{"formula": "RuZr", "sg": "Pm-3m, No. 221", "case": "constrained to the TiRu lattice", "xc": "DFT (PBEsol)", "electronic DOS in a window of about ±0.2 eV centered on the Fermi energy [states/eV per atom]": 0.297, "average Fermi velocity [10⁵ m/s]": 8.116, "direction-averaged Drude plasma frequency [eV]": 6.572, "directionally averaged resistivity–mean free path product [10⁻¹⁶ Ω m²]": 10.35}
{"formula": "ZrMoN2", "sg": "R-3m", "xc": "DFT (PBEsol)", "electronic DOS in a window of about ±0.2 eV centered on the Fermi energy [states/eV per atom]": 0.531, "average Fermi velocity [10⁵ m/s]": 4.868}
{"formula": "NiMnNa₂O₄", "sg": "I-4m2, No. 119", "case": "(100) biaxial strain, ε = -1.6%", "xc": "DFT (PBEsol)", "electronic DOS in a window of about ±0.2 eV centered on the Fermi energy [states/eV per atom]": 0.260, "spin polarization P close to the Fermi level [%]": 24.28, "largest local magnetic moment (spin contribution) [μ_B]": 3.260, "energy relative to the unstrained structure [meV/atom]": 4.441, "avg. in-plane stress (+ = tension) [GPa]": -4.436}
{"formula": "Mo5Ag2", "sg": "Fmmm", "case": "-2.25% biaxial strain in the (001) plane, other dimensions held", "xc": "DFT (r2SCAN)", "electronic DOS in a window of about ±0.2 eV centered on the Fermi energy [states/eV per atom]": 0.635, "energy relative to the unstrained structure [meV/atom]": 29.87, "avg. in-plane stress (+ = tension) [GPa]": -13.74}
{"formula": "4H-silver", "xc": "SCC-DFTB (tight binding)", "electronic DOS in a window of about ±0.2 eV centered on the Fermi energy [states/eV per atom]": 0.345, "average Fermi velocity [10⁵ m/s]": 11.29}
{"formula": "Pb₂Pd", "sg": "I4/mcm, No. 140", "case": "(001) biaxial strain, ε = +0.5%", "xc": "DFT (r2SCAN)", "electronic DOS in a window of about ±0.2 eV centered on the Fermi energy [states/eV per atom]": 0.481, "energy relative to the unstrained structure [meV/atom]": 0.376, "avg. in-plane stress (+ = tension) [GPa]": 0.544}
{"formula": "AlMnFe₂O₆", "sg": "P4/mmm, No. 123", "case": "under 8 GPa", "xc": "DFT (r2SCAN)", "electronic DOS in a window of about ±0.2 eV centered on the Fermi energy [states/eV per atom]": 0.364, "spin polarization P close to the Fermi level [%]": -97.80, "largest local magnetic moment (spin contribution) [μ_B]": 3.809}
{"formula": "Sn₂AuNi₅", "sg": "Amm2, No. 38", "xc": "LAK", "electronic DOS in a window of about ±0.2 eV centered on the Fermi energy [states/eV per atom]": 0.562}
{"formula": "L12 AuCu₃", "xc": "revPBE", "electronic DOS in a window of about ±0.2 eV centered on the Fermi energy [states/eV per atom]": 0.295, "average Fermi velocity [10⁵ m/s]": 8.547}
{"formula": "tungsten trisulfide (WS₃)", "sg": "Pm-3m, No. 221", "xc": "GFN1-xTB (tight binding)", "electronic DOS in a window of about ±0.2 eV centered on the Fermi energy [states/eV per atom]": 0.404, "average Fermi velocity [10⁵ m/s]": 2.758, "ΔE relative to P4/nmm [meV/atom]": 24.24}
{"formula": "ZrPd5", "sg": "F-43m", "xc": "rSCAN", "electronic DOS in a window of about ±0.2 eV centered on the Fermi energy [states/eV per atom]": 0.689}
{"formula": "ordered W₀.₅Mo₀.₅", "sg": "Cmmm, No. 65", "case": "(001) biaxial strain, ε = -3%", "xc": "DFT (PBEsol)", "electronic DOS in a window of about ±0.2 eV centered on the Fermi energy [states/eV per atom]": 0.539, "average Fermi velocity [10⁵ m/s]": 7.993, "energy relative to the unstrained structure [meV/atom]": 50.19, "avg. in-plane stress (+ = tension) [GPa]": -18.55}
{"formula": "SnCu₃", "sg": "P6₃/mmc, No. 194", "case": "under uniaxial strain of +3% in the [1-100] direction, other dimensions fixed", "xc": "DFT (LDA)", "electronic DOS in a window of about ±0.2 eV centered on the Fermi energy [states/eV per atom]": 0.286}
{"formula": "PdTi austenite", "xc": "DFT (r2SCAN)", "electronic DOS in a window of about ±0.2 eV centered on the Fermi energy [states/eV per atom]": 1.399, "average Fermi velocity [10⁵ m/s]": 3.821}
{"formula": "PdPtSi₂", "sg": "Pmn2₁, No. 31", "case": "shear strain of +1.12% between the [001] and [100] directions", "xc": "RPBE", "electronic DOS in a window of about ±0.2 eV centered on the Fermi energy [states/eV per atom]": 0.231}
{"formula": "Au₅Ba", "sg": "P6/mmm, No. 191", "xc": "r²SCAN+D3(BJ)", "electronic DOS in a window of about ±0.2 eV centered on the Fermi energy [states/eV per atom]": 0.470}
{"formula": "LiNbSe3", "sg": "R-3c", "case": "at 16 GPa", "xc": "revPBE", "remark": "doubtful", "electronic DOS in a window of about ±0.2 eV centered on the Fermi energy [states/eV per atom]": 0.151}
{"formula": "RhNb", "sg": "Pmma, No. 51", "case": "shear strain of +3% between the [010] and [100] directions", "xc": "DFT (r2SCAN)", "electronic DOS in a window of about ±0.2 eV centered on the Fermi energy [states/eV per atom]": 0.944, "average Fermi velocity [10⁵ m/s]": 4.176, "energy relative to the unstrained structure [meV/atom]": 2.422, "τ [GPa]": 1.676}
{"formula": "L12 GaFe₃", "case": "under uniaxial strain of +3% in the [001] direction, other dimensions fixed", "xc": "DFT (PBEsol)", "electronic DOS in a window of about ±0.2 eV centered on the Fermi energy [states/eV per atom]": 0.433, "average Fermi velocity [10⁵ m/s]": 2.760, "largest local magnetic moment (spin contribution) [μ_B]": 2.417, "energy relative to the unstrained structure [meV/atom]": 6.919, "tension-positive uniaxial stress [GPa]": 6.375, "experiment": "unstrained GaFe3 (Fm-3m): ordered moment = 2.5 μB (for Fe)"}
{"formula": "ZrBaGe₂", "sg": "Pmn2₁, No. 31", "xc": "WC", "electronic DOS in a window of about ±0.2 eV centered on the Fermi energy [states/eV per atom]": 0.605}
{"formula": "InCuAg₂", "sg": "P3m1, No. 156", "case": "+1.5% (0001) biaxial strain, out-of-plane dimension fixed", "xc": "rev-vdW-DF2", "remark": "doubtful: the k-mesh, or the interpolation on it, may be too coarse", "electronic DOS in a window of about ±0.2 eV centered on the Fermi energy [states/eV per atom]": 0.308}
{"formula": "NbWC", "sg": "R3m, No. 160", "xc": "optB88-vdW", "electronic DOS in a window of about ±0.2 eV centered on the Fermi energy [states/eV per atom]": 0.614, "average Fermi velocity [10⁵ m/s]": 4.911}
{"formula": "NiPdGeSi", "sg": "Pm, No. 6", "case": "uniaxially strained by +0.8% along [100]", "xc": "optB86b-vdW", "electronic DOS in a window of about ±0.2 eV centered on the Fermi energy [states/eV per atom]": 0.298}
{"formula": "Pt₂Co₃Re₃", "sg": "P-6m2, No. 187", "xc": "DFT (LDA)", "electronic DOS in a window of about ±0.2 eV centered on the Fermi energy [states/eV per atom]": 1.041, "spin polarization P close to the Fermi level [%]": -23.51, "largest local magnetic moment (spin contribution) [μ_B]": 0.697}
{"formula": "Pb₂TiBeCd", "sg": "P4/nmm, No. 129", "xc": "LDA (VWN)", "remark": "doubtful", "electronic DOS in a window of about ±0.2 eV centered on the Fermi energy [states/eV per atom]": 0.865}
{"formula": "cobalt(II) selenide (CoSe)", "sg": "P6₃/mmc, No. 194", "xc": "DFT (PBE)", "electronic DOS in a window of about ±0.2 eV centered on the Fermi energy [states/eV per atom]": 0.908, "average Fermi velocity [10⁵ m/s]": 3.417}
{"formula": "Al₂Ti₅C₃ MAX phase", "case": "uniaxially strained by -1% along [1-100]", "xc": "DFT (PBEsol)", "electronic DOS in a window of about ±0.2 eV centered on the Fermi energy [states/eV per atom]": 0.312, "energy relative to the unstrained structure [meV/atom]": 1.362, "tension-positive uniaxial stress [GPa]": -3.264}
{"formula": "Cu₂Rh₂LaSm", "sg": "Imm2, No. 44", "xc": "DFT (PBEsol)", "electronic DOS in a window of about ±0.2 eV centered on the Fermi energy [states/eV per atom]": 1.925, "spin polarization P close to the Fermi level [%]": 72.67, "largest local magnetic moment (spin contribution) [μ_B]": 5.406}
{"formula": "TaNbW2Mo2", "sg": "Amm2", "case": "+0.8% biaxial strain in the (100) plane", "xc": "DFT (PBE)", "electronic DOS in a window of about ±0.2 eV centered on the Fermi energy [states/eV per atom]": 0.483}
{"formula": "NbTiZrN₃", "sg": "P3m1, No. 156", "xc": "DFT (PBEsol)", "electronic DOS in a window of about ±0.2 eV centered on the Fermi energy [states/eV per atom]": 0.397}
{"formula": "Cd3SbAs", "sg": "Cmme", "xc": "DFT (PBEsol)", "electronic DOS in a window of about ±0.2 eV centered on the Fermi energy [states/eV per atom]": 0.272}
{"formula": "WTa₂C₃", "sg": "P-3m1, No. 164", "xc": "DFT (r2SCAN)", "electronic DOS in a window of about ±0.2 eV centered on the Fermi energy [states/eV per atom]": 0.363}